TmS (thulium monosulphide) (space group P6_3/mmc); r2SCAN meta-GGA (remark: 4f moments left out); net moment: 0.00 μB/atom
Tl2Mg2(SO4)3 langbeinite(100) surface; r2SCAN meta-GGA; surface energy: 0.53 J/m2
BeGa2SnO6 (space group Pnma); MPB, on r²SCAN with the gap of HSE06; shortest wavelength at which a waveguide's dispersion is anomalous: 569 nm
AlTa8IO25 (space group I-4); HSE06 hybrid DFT; volume: 13.3 Å³/atom
TaPtGa (space group P63/mmc); r2SCAN meta-GGA; energy of formation: -0.56 eV/atom
ordered KNa4.5Li0.5AlAs3 (space group P1); r2SCAN meta-GGA; net moment: 0.00 μB/atom
HfTi2B6 (space group P6/mmm); r2SCAN meta-GGA; volume: 9.0 Å³/atom
NiPd2O3 (space group Cccm); r²SCAN+U; net moment: 0.00 μB/atom
RePt2(01-12) surface (space group P-3m1); r²SCAN+rVV10; surface energy: 2.54 J/m2
GdScO3 (space group Pnma); HSE06, on the structure from r²SCAN, of the electrons alone, at long wavelengths; birefringence: 0.049; refractive index: 2.051; vs expt.: GdScO3 (Pnma): refractive index = 2.17 (film, ellipsometry at 400 nm)
ZnMnO2 (space group Pmn2_1); r2SCAN meta-GGA; shear modulus: 31 GPa; Young's modulus: 86 GPa
Te2Se (space group P2_12_12); r2SCAN meta-GGA; shear modulus: 6 GPa; Young's modulus: 15 GPa